Formula & Symmetry & Case & Functional & Remark & Result & measured \\
\hline
Ag2Ga3 & P-3m1 & on the lattice of Ni2Ga3 & GGA-PBE & - & nearest-neighbor distance averaged over all atoms 2.388 Å; average nearest-neighbor distance at the 11-coordinate Ag site 2.593 Å & - \\
ZnTe & F$\bar{4}$3m & - & DFT-LDA & - & V/N 26.9 A^3/atom & volume = 28.22 Å³/atom (diffraction) \\
spinel CdAl$_2$Se$_4$ & - & - & MACE-MPA-0 (machine-learned potential) & - & V/N 23.4 A^3/atom & CdAl2Se4 (I-4): volume = 25.20 Å³/atom (diffraction) \\
Sn$_3$SiGe$_4$ & P3m1 & +1% biaxial strain parallel to (0001) & GFN1-xTB (tight binding) & - & energy relative to the unstrained structure 2.010 meV atom⁻¹; half-trace of the in-plane stress tensor (compression negative) 1.113 GPa & - \\
MgSn$_2$TeO$_6$ & Fm$\bar{3}$m & lattice parameters set to MgPb$_2$TeO$_6$ values & r²SCAN & - & nearest-neighbor distance averaged over all atoms 2.117 Å; average nearest-neighbor distance at the 12-coordinate Sn site 2.824 Å & - \\
ZrO$_2$ & P4$_2$/nmc & - & DFT-LDA & without LO-TO splitting & ω$_{max}$(Γ) 662 1/cm & highest zone-centre phonon = 648 cm⁻¹ (tetragonal, powder, Raman spectroscopy) \\
Pb$_2$CGe & R3m & - & PET-MAD-S 1.6 (machine-learned potential) & - & Hill shear modulus 24.26 GPa; isotropic Young's modulus in the Voigt–Reuss–Hill (VRH) scheme 63.43 GPa; C$_{11}$ 86.16 GPa; C$_{12}$ 34.60 GPa; C$_{13}$ 38.65 GPa; C$_{33}$ 98.92 GPa & - \\
BaCaF2Cl2 & R-3m & at 4 GPa & GGA-PBE & - & a-axis length 4.078 Å; c 27.74 Å; ρ 3.570 g/cm³; nearest-neighbor distance averaged over all atoms 2.680 Å; smallest first-neighbour distance of calcium 2.465 Å; longest Ca–X distance (X = first-shell neighbor) 2.465 Å & - \\